Computed values

| Formula | Symmetry | Functional | Result | lab value |
|---|---|---|---|---|
| AlN | P-6m2 | r2SCAN | ΔE relative to the WZ phase 884.8 meV per atom | - |
| NaCl-type GaN | - | PBEsol | ΔE relative to the WZ phase 340.2 meV per atom; shear modulus (VRH average) 151.8 GPa; aggregate Young's modulus Y (VRH) 371.8 GPa; Poisson's ratio (Voigt–Reuss–Hill average) 0.225; polycrystalline longitudinal sound velocity 7.671 km s⁻¹; transverse sound velocity v$_{t}$ of the polycrystalline aggregate 4.568 km s⁻¹ | GaN (P63mc): Poisson's ratio 0.255 (isotropic average of measured elastic constants), longitudinal speed of sound 7.8 km/s (from the single-crystal elastic constants), transverse speed of sound 4.444 km/s (single crystal, average of measured single-crystal elastic constants); GaN (wurtzite, P63mc): shear modulus 121 GPa (single crystal, indentation), Young's modulus 287 GPa |